Within DFT (r2SCAN), LuAlF<sub>6</sub> in P312, #149 is found to have a calculated E<sub>gap</sub> of 7.96 eV.
Within r2SCAN+U, Tl3CrO4 in P21 is found to have a calculated E<sub>gap</sub> of 0.41 eV.
Within hybrid DFT (HSE06), Sr2La2MoO8 in C2/m is found to have a calculated E<sub>gap</sub> of 3.79 eV.
CsIO<sub>4</sub> in I4<sub>1</sub>/amd, #141 was studied in G0W0 with spin-orbit coupling, where its calculated E<sub>gap</sub> equals 6.72 eV.
Within DFT (r2SCAN), Li<sub>4</sub>(PO<sub>4</sub>)F in I-4, #82 is found to have a calculated E<sub>gap</sub> of 6.90 eV.
Within r2SCAN+U, Ca7Fe2O10 in P-1 is found to have a calculated E<sub>gap</sub> of 2.35 eV.
Ruddlesden-Popper Ba<sub>2</sub>PbO<sub>4</sub> in I4/mmm, #139 was studied in hybrid DFT (HSE06), where its calculated E<sub>gap</sub> equals 2.47 eV. Measurements on Ba2PbO4 (I4/mmm) find an optical gap of 1.45 eV (from a Tauc plot, at an unstated temperature, by diffuse reflectance, on a powder).
Ba6PbSn2 in P-62m was studied in hybrid DFT (HSE06), where its calculated E<sub>gap</sub> equals 0.00 eV.
Within an optimally tuned hybrid with spin-orbit coupling, CsBF<sub>4</sub> in I4<sub>1</sub>/amd, #141 is found to have a calculated E<sub>gap</sub> of 13.99 eV.
Within DFT (r2SCAN), AgNbO<sub>3</sub> in R3, #146 is found to have a calculated E<sub>gap</sub> of 2.09 eV. In experiments on AgNbO3 (phase not stated), the band gap is 2.86 eV.
AgAl<sub>3</sub>Te<sub>5</sub> in C2, #5 was studied in hybrid DFT (HSE06), where its calculated E<sub>gap</sub> equals 2.43 eV.
LiTbS<sub>2</sub> in R-3m, #166 was studied in hybrid DFT (HSE06) (remark: 4f levels left out), where its calculated E<sub>gap</sub> equals 2.66 eV.
Within hybrid DFT (HSE06), Cs<sub>2</sub>AgSb in Cmcm, #63 is found to have a calculated E<sub>gap</sub> of 1.79 eV.
Sr<sub>2</sub>ScMoO<sub>6</sub> in P-1, #2 was studied in r2SCAN+U, where its calculated E<sub>gap</sub> equals 0.92 eV.
Within r2SCAN+U, K<sub>3</sub>FeF<sub>6</sub> in P2<sub>1</sub>/c, #14 is found to have a calculated E<sub>gap</sub> of 4.01 eV.
Cs<sub>2</sub>SiN<sub>2</sub> in Ibam, #72 was studied in hybrid DFT (HSE06), where its calculated E<sub>gap</sub> equals 1.55 eV.
YPdC<sub>2</sub> in Amm2, #38 (spin-unpolarized) was studied in DFT (r2SCAN), where its calculated E<sub>gap</sub> equals 0.00 eV.
LiAuC<sub>2</sub> in P-6m2, #187 was studied in DD-r2SCANH with spin-orbit coupling, where its calculated E<sub>gap</sub> equals 2.37 eV.
Within hybrid DFT (HSE06), BaCdS2 in Pnma is found to have a calculated E<sub>gap</sub> of 2.78 eV.
Within hybrid DFT (HSE06), YTeI in C2/m is found to have a calculated E<sub>gap</sub> of 1.75 eV.
Sr3Zr2O7 in Cmc21 was studied in hybrid DFT (HSE06), where its calculated E<sub>gap</sub> equals 5.33 eV.
SrIn<sub>2</sub>P<sub>2</sub> in R-3m, #166 was studied in hybrid DFT (HSE06), where its calculated E<sub>gap</sub> equals 0.85 eV.
LiScZr<sub>2</sub>Se<sub>6</sub> in P-31m, #162 (start: r²SCAN) was studied in GW (G₀W₀@r2SCAN), where its calculated E<sub>gap</sub> equals 1.55 eV.
Within hybrid DFT (HSE06), LiBaI<sub>2</sub>Br in Cmcm, #63 is found to have a calculated E<sub>gap</sub> of 4.34 eV.
Within DFT (PBE), YF<sub>3</sub> in Pnma, #62 is found to have a calculated E<sub>gap</sub> of 7.62 eV.
NaNi<sub>3</sub>F<sub>12</sub> in R-3, #148 was studied in r2SCAN+U, where its calculated E<sub>gap</sub> equals 0.95 eV.
ordered BeBr<sub>0.5</sub>Cl<sub>1.5</sub> in Pc, #7 was studied in hybrid DFT (HSE06), where its calculated E<sub>gap</sub> equals 7.37 eV.
Within hybrid DFT (HSE06), Na<sub>2</sub>Cd(CO<sub>3</sub>)<sub>2</sub> in R-3, #148 is found to have a calculated E<sub>gap</sub> of 5.03 eV.
Within hybrid DFT (HSE06), Bi<sub>2</sub>PdO<sub>4</sub> in P4/ncc, #130 is found to have a calculated E<sub>gap</sub> of 1.43 eV.
Na<sub>2</sub>CuAlAs<sub>2</sub> in Ibam, #72 was studied in DD-r2SCANH with spin-orbit coupling, where its calculated E<sub>gap</sub> equals 1.69 eV.
CsHgAlF<sub>6</sub> in Imma, #74 was studied in DFT (r2SCAN), where its calculated E<sub>gap</sub> equals 3.24 eV.
Mg<sub>2</sub>PtSi in P6<sub>3</sub>/mmc, #194 was studied in DFT (PBE), where its calculated E<sub>gap</sub> equals 0.00 eV.